Simulation summary

Task: estimate the PBE result for a sheet of Bi3Sb3Se4Te5 (remark: doubtful).
Answer: VBM depth below vacuum 5.12 eV

Q: What does PET-OMAD-S+D3(BJ) (machine-learned potential) give for LaYGeI2 in R3m?
A: The bulk elastic modulus is 30 GPa.

Q: What does PBEsol give for a LaNbO4(001) slab in I4_1/a (5.9 Å thick)?
A: The surface energy γ is 0.73 J/m².

Task: estimate the HSE06@PBE result for a NaLiAl2Se4(110) slab in C222_1 (13.2 Å thick).
Answer: EA 2.68 eV

Task: estimate the r²SCAN result for a (001) surface slab of Cu2Sb (roughly 12 Å in thickness, outermost Sb sites occupied by Pb).
Answer: average DOS within approximately ±0.2 eV of the Fermi level 0.358 states/eV per atom

Task: estimate the r²SCAN+rVV10 result for a 2D form of ordered In0.5Ga0.5S in P-3m1 (2-layer-thick film).
Answer: effective mass of electrons 0.22 m0

Q: What does r²SCAN give for a neutral vanadium vacancy (site 2 of 3) in TaVN2 in P3 (36-atom supercell, referenced to the pure elements)?
A: The formation energy E_f is 5.15 eV.

Task: estimate the rigid-ion Morse (force field) result for Ti2GeSiO8 in C2 (remark: doubtful).
Answer: Debye temperature from elastic wave velocities 463.3 K

Q: What does PBE give for an alpha-quartz SiO2(0001) slab in P3_221 (5.5 Å thick) (remark: doubtful: it includes the strain energy of another functional's geometry)?
A: The surface energy γ is 2.27 J/m².
When SiO2 (quartz, P3121) is measured, the mean surface energy is 0.78 J/m² (powder).

Q: What does LDA give for Pb replacing In in Sc2InN3 in P-3m1 (+3% equibiaxial strain in (0001) ∥ cubic {111}, replacing 1 in every 4)?
A: The a is 3.287 Å, the lattice parameter c is 7.686 Å, the average bond length at the dopant site (6 nearest neighbors) is 2.400 Å and the change in average atomic volume is 1.567 %.

Task: estimate the MACE-MPA-0 (machine-learned potential) result for Zn substituting for Co in CoNi2Al3 in P-3m1 (1 in 6).
Answer: energy of substitution 1.28 eV

Q: What does GFN1-xTB (tight binding) give for a neutral Si-on-Ge antisite (site 2 of 2) in Si2CGe in P3m1 (32 atoms per supercell)?
A: The average DOS within approximately ±0.4 eV of the Fermi level is 0.069 states/eV per atom.

Task: estimate the PBEsol result for MgIn2 in C2/m.
Answer: enthalpy of formation -0.08 eV atom⁻¹

Task: estimate the RPBE result for an InBP2(11-20) slab in R3m (5.5 Å thick) (remark: doubtful: it includes the strain energy of another functional's geometry).
Answer: surface energy γ -0.06 J/m²

Q: What does LDA give for a neutral Se vacancy in HfSSe in P-3m1 (24 atoms per supercell) (remark: doubtful: the moment doesn't fit the electron count, so bands are partly filled on this k-mesh)?
A: The theoretical maximum gap around the Fermi energy is 0.441 eV and the theoretical gap between the highest occupied and lowest unoccupied levels is 0.000 eV.

Task: estimate the LDA result for a NiAs-type SnCu(10-10) slab (7.1 Å thick).
Answer: average DOS within approximately ±0.2 eV of the Fermi level 0.509 states/eV per atom

Task: estimate the PBEsol result for Fe replacing Ti in SrTiO3 in P4mm (12.5% Fe doping, -0.8% biaxial strain in the (001) plane).
Answer: net spin magnetisation per cell 2 Bohr magnetons and largest local spin magnetic moment μ_spin 1.549 Bohr magnetons

Task: estimate the PBEsol result for Ti4CrMoN6 in C2/m.
Answer: ρ 6.343 g/cm3, mean nearest-neighbour distance 2.069 Å, a 5.143 Å, lattice constant b 8.912 Å, lattice parameter c 5.138 Å and β (conventional cell) 109.7 degrees

Q: What does PBE give for V substituting for Hf in HfZrTi2N4 in Cmmm (1 in 4)?
A: The average DOS within approximately ±0.4 eV of the Fermi level is 0.429 states/eV per atom, the spin polarization near the Fermi level is 0.95 %, the net spin magnetisation per cell is 0.667 Bohr magnetons and the largest local spin magnetic moment μ_spin is 0.798 Bohr magnetons.

Q: What does PBEsol give for Re18SeN5 in P2 (middle pair)?
A: The average DOS within approximately ±0.4 eV of the Fermi level is 0.439 states/eV per atom.

Q: What does PBEsol give for a neutral Sn vacancy (12-fold site) in La3Co4Sn13 in Pm-3n (40 atoms per supercell)?
A: The average DOS within approximately ±0.4 eV of the Fermi level is 0.399 states/eV per atom.

Task: estimate the LDA result for a 2D form of SnGeBi4Se8 in Cm (1 ML) (remark: doubtful).
Answer: work function φ 5.82 eV

Task: estimate the PBEsol result for a NbFeZn2(110) slab in P4/mmm (5.8 Å thick).
Answer: mean nearest-neighbour distance 2.558 Å, vertical distance between the film's topmost and bottommost nuclei 3.901 Å and smallest interatomic separation 2.430 Å

Q: What does rev-vdW-DF2 give for a 2D form of 3R-MoS2 (3-layer-thick film)?
A: The theoretical E_gap is 1.05 eV.

Task: estimate the r²SCAN result for CdSnSiGeO7 in P1.
Answer: effective mass of electrons 0.31 m0

Q: What does HSE06@PBE give for a HfSnS4(110) slab in Imma (5.1 Å thick)?
A: The theoretical E_gap is 2.12 eV.

Q: What does PBE give for HgZn4Te5 in R3m?
A: The theoretical maximum gap around the Fermi energy is 0.292 eV and the theoretical gap between the highest occupied and lowest unoccupied levels is 0.292 eV.

Task: estimate the LDA result for Y2ScSb3 in Immm.
Answer: average DOS within approximately ±0.4 eV of the Fermi level 0.189 states/eV per atom

Q: What does PET-OMat-S (machine-learned potential) give for Zr substituting for Ta in Ta in Im-3m (1 in 32)?
A: The energy of substitution is 0.52 eV.

Q: What does PBE+D3(BJ) give for In in Fm-3m?
A: The intraband plasma frequency ωp (isotropic average) is 10.54 eV and the orientationally averaged ρλ figure of merit is 6.985 10⁻¹⁶ Ω m².
When In (I4/mmm) is measured, the plasma energy is 10.9 eV (unrestricted Drude plus two-Lorentz fit).

Q: What does PBE give for a neutral Ta interstitial in TaAl in P4/mmm (32-atom cell, Ta-rich)?
A: The formation energy E_f is 4.52 eV.

Q: What does PET-OMat-S (machine-learned potential) give for a neutral Ta vacancy in ZrTaB2 in R-3m (28-atom cell, from the pure elements)?
A: The formation energy E_f is 7.50 eV.